Q: What does DFT (r2SCAN) give for a (111) slab of Cu3GeO4 (C2/m)?
A: The specific surface energy is 0.86 J/m^2.

Q: What does DFT (r2SCAN) give for Li3In2Se4F (Cm)?
A: The V/N is 22.8 Å3/atom.

Task: estimate the DFT (r2SCAN) result for Zr7CN8 (P-1).
Answer: B_0 186 GPa

Task: estimate the r²SCAN+U result for the (01-12) surface of Li2MnSn3O8 (R-3m).
Answer: specific surface energy 1.07 J/m^2

Q: What does r²SCAN+U give for Li3NiMnGaMo2O8 (C222) (remark: the magnetic order is undecided)?
A: The maximum local magnetic moment is 4.15 μB, the μ_0M is 0.00 T and the FM stabilisation energy against the most favourable competing order is -120 meV per magnetic atom.

Task: estimate the DFT (r2SCAN) result for Zn4MoN4 (R-3m) (remark: the magnetic order is undecided).
Answer: maximum local magnetic moment 0.55 μB, μ_0M 0.09 T, abs(P(E_F)) 8 % and FM stabilisation energy against the most favourable competing order 3 meV per magnetic atom

Task: estimate the DFT (r2SCAN) result for Ta6Nb5Ir (Immm).
Answer: mass density 13.74 g/cm^3, E_hull (compound itself excluded from the hull) 10 meV per atom, atomization energy per atom 7.43 eV/atom and N(E_F) 0.93 per eV per atom

Task: estimate the G0W0 from r²SCAN result for double perovskite Ba2ZnMoO6 (start: r²SCAN).
Answer: lowest direct E_g^QP (G0W0 from r2SCAN) 3.88 eV and G₀W₀/r²SCAN gap difference E_g(direct) − E_g(fundamental) 0.06 eV

Q: What does DFT (r2SCAN) give for Ca2OTe (Cmcm)?
A: The V/N is 24.0 Å3/atom.

In experiments on BiCrO3 (C2/c), the ordered moment is 2.55 μB (for Cr, by neutron diffraction) and the saturation moment per atom is 0.01 μB (in a saturating field, approximate weak net moment of antiferromagnet, below 120 K).
Task: estimate the r²SCAN+U result for monoclinic bismuth chromite.
Answer: maximum local magnetic moment 2.42 μB, μ_0M 0.00 T and FM stabilisation energy against the most favourable competing order -25 meV per magnetic atom

Q: What does r²SCAN+rVV10 give for AgNiPS4 (P4_2/mbc)?
A: The formation energy per atom is -0.27 eV/atom.

Q: What does DFT (r2SCAN) give for MoGaAs (Fdd2)?
A: The V/N is 15.6 Å3/atom.

Task: estimate the r²SCAN+U result for ZrTiO3 (Cc).
Answer: formation energy per atom -3.29 eV/atom

Q: What does the relaxation of a second structure type (r²SCAN+rVV10) give for HgInSb2 (R-3m)?
A: The DFT energy gap change ΔE_g (initial phase → chalcopyrite) is 0.00 eV and the volume change on transformation to the chalcopyrite structure is 25.4 %.

Q: What does r²SCAN+DMFT at 600 K with a fixed double counting give for La2Fe2GaGe2Si (P1) (double counting: fixed, bands: r2scan, kelvin: 600)?
A: The percentage of magnetic-ion-derived states at the poorer edge of the DMFT gap E_g, reported as 0 if E_g is zero or set by a wide band is 0.00 %.

Task: estimate the the RPA on formation and cohesion (on r²SCAN's orbitals) result for Ce3HfO8 (Pm-3m).
Answer: E_f (RPA) -3.65 eV/atom

Task: estimate the DFT (r2SCAN) result for BeSiAsP (Cc).
Answer: magnetic moment per atom 0.00 μ_B/atom

Q: What does r²SCAN+rVV10 give for Pb3ZrO5 (P4/nmm)?
A: The mass density is 8.73 g/cm^3, the E_hull (compound itself excluded from the hull) is 85 meV per atom and the atomization energy per atom is 5.31 eV/atom.

Q: What does DFT (r2SCAN) give for Co3NiPt5 (Cmcm)?
A: The V/N is 13.6 Å3/atom.

Task: estimate the r²SCAN+rVV10 result for CuCdSi3As5 (P6_3/mmc).
Answer: magnetic moment per atom 0.00 μ_B/atom

Task: estimate the HSE06 with spin-orbit coupling result for Si2BAs (P-42c).
Answer: ΔE_g (smallest vertical gap minus band gap, HSE06 with SOC) 0.00 eV and HSE06 band gap reduction due to spin-orbit coupling 0.05 eV

Task: estimate the DFT (r2SCAN) result for a (001) slab of MnCo2B (Immm).
Answer: specific surface energy 1.91 J/m^2

Q: What does DFT (r2SCAN) give for CaCu4O3 (P-1)?
A: The mass density is 5.34 g/cm^3, the E_hull (compound itself excluded from the hull) is 124 meV per atom and the atomization energy per atom is 4.35 eV/atom.

As measured, SiO2 (P3121) has a volume of 12.58 Å³/atom (diffraction).
Q: What does r²SCAN+rVV10 give for silica (P2)?
A: The V/N is 16.7 Å3/atom.